Calculations on WMoS2Se2 in R3m (at 3 GPa) with GFN1-xTB (tight binding) yield a calculated smallest direct gap of 1.483 eV. Experimentally, WMoS2Se2 (alloy, P63/mmc) has an optical gap of 1.74 eV (nanostructure, UV-Vis absorbance). With PBE+D3(BJ), we obtain for CaSnF4 in P4/nmm a formation energy of -3.04 eV per atom. Calculations on trigonal Ru3SiGe4 in P3m1 with DFT (PBEsol) yield a volume of 17.5 Å³ per atom. Calculations on tetragonal Al2GaBAs4 in P-42m (-1.2% biaxial strain in the (001) plane) with HSE06@PBE yield a calculated band gap of 1.24 eV. Calculations on tetragonal RuFe2Ni in P4/mmm (+3% uniaxial strain along [001], other dimensions held) with DFT (PBEsol) yield a net magnetic moment of 1.39 μB per atom. Calculations on tetragonal ordered K0.5Na0.5AlTe2 in I422 (+1.5% uniaxial strain along [001]) with DFT (PBEsol) yield a lattice constant a of 8.294 Å, a lattice constant c of 6.946 Å, a density of 4.355 g/cm³, a mean distance to the nearest neighbour of 2.859 Å, a shortest distance from Te to its first shell of neighbours of 2.654 Å and a longest distance from Te to its first shell of neighbours of 2.654 Å. Calculations on wurtzite ZnO in P63mc (-0.5% uniaxial strain along [11-20]) with DFT (PBEsol) yield an energy relative to the unstrained cell of 0.132 meV/atom and a uniaxial stress, positive in tension of -0.587 GPa. With DFT (PBE), we obtain for trigonal ordered ZnS0.25Se0.5Te0.25 in P3m1 (+1.6% biaxial strain in the (0001) plane) a mean electron effective mass of 0.10 electron masses. With DFT (PBE), we obtain for PtCoNi2Si8 in P4mm a formation energy of -0.41 eV per atom. Calculations on CuAu-ordered GaAs0.5P0.5 (-4.5% biaxial strain in the (001) plane, other dimensions held) with PW91 yield a hole mass (harmonic mean over directions) of 0.167 m_e, an energy relative to the unstrained cell of 50.46 meV/atom and a mean in-plane stress, positive in tension of -8.937 GPa. With MACE-MPA-0 (machine-learned potential), we obtain for orthorhombic AgPt2ScO4 in Immm (remark: doubtful: it relaxed to a cell whose proportions differ from the given one's by over 8%; without LO-TO splitting) a highest zone-center phonon frequency of 655 cm⁻¹. Calculations on monoclinic PbTeO3 (lead tellurite) in P21/m with DFT (PBEsol) (remark: doubtful) yield a mean distance to the nearest neighbour of 2.010 Å. With SevenNet-l3i5+D3(BJ) (machine-learned potential), we obtain for Ga6Al2TeSe7 in P3m1 (+1% biaxial strain in the (10-10) plane) an energy relative to the unstrained cell of 0.768 meV/atom and a mean in-plane stress, positive in tension of 0.470 GPa. With SCAN, we obtain for PdNi2Sn in Fm-3m a density of states within about 0.2 eV of the Fermi level of 0.560 states/eV per atom and a mean Fermi velocity of 6.036 10⁵ m/s. With DFT (PBEsol), we obtain for rhombohedral ordered Mg0.5Zn0.5O in R-3m (+1.5% biaxial strain in the (0001) plane, other dimensions held) an energy relative to the unstrained cell of 5.320 meV/atom and a mean in-plane stress, positive in tension of 5.643 GPa. With DFT-LDA, we obtain for Ga4Se3S in P3m1 a shear modulus (Hill average) of 19.53 GPa, a Young's modulus (Hill average) of 49.06 GPa, an elastic constant C11 of 107.1 GPa, an elastic constant C12 of 28.34 GPa and an elastic constant C13 of 10.88 GPa. With PBE+D3, we obtain for hexagonal TlSe (thallium monoselenide) in P63/mmc (-0.5% biaxial strain in the (0001) plane) a calculated band gap of 0.00 eV. In experiments on unstrained TlSe (I4/mcm), the band gap is 0.74 eV (298 K). With PW91, we obtain for hexagonal CoRh in P-6m2 a density of states within about 0.2 eV of the Fermi level of 1.161 states/eV per atom, a mean Fermi velocity of 3.471 10⁵ m/s, a spin polarisation near the Fermi level of -17.66 % and a largest spin moment on one atom of 1.942 μB. Calculations on hexagonal MoPb2 in P6222 with DFT-LDA (remark: without LO-TO splitting) yield a highest zone-center phonon frequency of 163 cm⁻¹. Calculations on cubic MnRhNiSi in F-43m with DFT (PBE) yield a net magnetic moment of 1.03 μB per atom. With WC, we obtain for tetragonal SiO2 (silica) in I-4m2 (+0.75% biaxial strain in the (100) plane) (remark: doubtful) a hole mass (harmonic mean over directions) of 2.041 m_e. Calculations on rock-salt InN in Fm-3m (on the lattice of ScN) with MACE-MPA-0 (machine-learned potential) yield a longitudinal speed of sound in a polycrystal of 7.382 km/s, a transverse speed of sound in a polycrystal of 3.870 km/s and an elastic Debye temperature of 570.6 K. In the lab, unstrained InN (P63mc) shows a Debye temperature of 660 K (298 K). With SCAN, we obtain for monoclinic ordered Ta0.75Nb0.25C in C2/c a density of states within about 0.4 eV of the Fermi level of 0.320 states/eV per atom. With PBE0@PBE, we obtain for AgLiTaNbO6 in R3 a calculated smallest direct gap of 5.034 eV. With rev-vdW-DF2, we obtain for cubic antimony trioxide (+0.5% biaxial strain in the (001) plane) a volume of 17.2 Å³ per atom. Measurements on unstrained Sb2O3 (Fd-3m) find a volume of 17.34 Å³/atom (diffraction). With DFT (PBEsol), we obtain for tetrataenite (NiFe) an elastic constant C12 of 45.36 GPa, an elastic constant C13 of 163.4 GPa, an elastic constant C33 of 336.5 GPa, an elastic constant C44 of 142.9 GPa, a largest spin moment on one atom of 2.535 μB and a Poisson's ratio (Hill average) of 0.288. As measured, Fe0.5Ni0.5 (alloy, Fm-3m) has an ordered moment of 2.54 μB (single crystal, for Fe, 300 K, disordered, neutron scattering). With DFT (PBEsol), we obtain for monoclinic ScAlGa2O6 in Cm a volume of 10.3 Å³ per atom. Calculations on cubic YSn3 in Fm-3m (at 3 GPa) with RPBE (remark: doubtful) yield a mean Fermi velocity of 6.150 10⁵ m/s. Calculations on monoclinic LiBiV2O7 in C2 (+0.8% uniaxial strain along [001]) with DFT (PBEsol) yield a hole mass (harmonic mean over directions) of 1.347 m_e, an energy relative to the unstrained cell of 0.172 meV/atom and a uniaxial stress, positive in tension of 0.590 GPa. With HSE06@PBE, we obtain for hexagonal WS2 (tungsten disulfide) in P63/mmc (+4.5% biaxial strain in the (0001) plane, other dimensions held) (remark: doubtful: the step to a band edge, which was taken from another method's bands, may not hold here) a calculated band gap of 0.95 eV. Experiment gives WS2 (layered van der Waals crystal, P63/mmc) a band gap of 1.4 eV (300 K, ionic liquid-gated ambipolar transistor transfer curves). With HSEsol, we obtain for PbSnSbF in Amm2 a calculated band gap of 0.00 eV. Calculations on trigonal In3AlGa2P6 in P31m (-2% biaxial strain in the (0001) plane) with PBE+D4 (remark: doubtful) yield a mean electron effective mass of 0.12 electron masses.